How well do first-principles methods describe Pd2Ga (Pnma)?

Formation energy: calculated: PBEsol -0.674 eV/atom; the RPA on formation and cohesion (on PBEsol's orbitals) -0.69 eV/atom; vdW-DF-cx -0.649 eV/atom; HSE06 -0.79 eV/atom; MACE-MPA-0 (a learned potential that was trained on PBE), at its own relaxed structure and not DFT's -0.644 eV/atom; PET-MAD (a learned potential that was trained on r²SCAN), at its own relaxed structure and not DFT's -0.656 eV/atom; LDA -0.672 eV/atom; r²SCAN0 -0.808 eV/atom; PBE -0.63 eV/atom; PBE+D3 -0.662 eV/atom; rVV10 -0.575 eV/atom; r²SCAN+D4 -0.66 eV/atom; r2SCAN -0.645 eV/atom; BLYP -0.536 eV/atom | experiment: -193.2 kJ/mol, or -0.6675 eV/atom (formation enthalpy, powder, direct synthesis calorimetry); -193 kJ/mol, or -0.667 eV per atom (formation enthalpy, give or take 0.021, by high-temperature direct synthesis calorimetry)
Volume: calculated: HSE06 14.65 Å³/atom; PBE 15.04 Å³/atom; BEEF-vdW 15.44 Å³/atom; AM05 14.26 Å³/atom; SCAN 14.43 Å³/atom; r2SCAN 14.6 Å³/atom; PBEsol 14.33 Å³/atom; revPBE+D3 14.17 Å³/atom; BLYP 16.14 Å³/atom; optB86b-vdW 14.68 Å³/atom; PBE0 14.66 Å³/atom; OFR2 14.38 Å³/atom; r²SCAN+D3 14.33 Å³/atom; LDA 13.91 Å³/atom | experiment: 14.54 Å³/atom (diffraction); 14.43 Å³/atom (295 K, diffraction)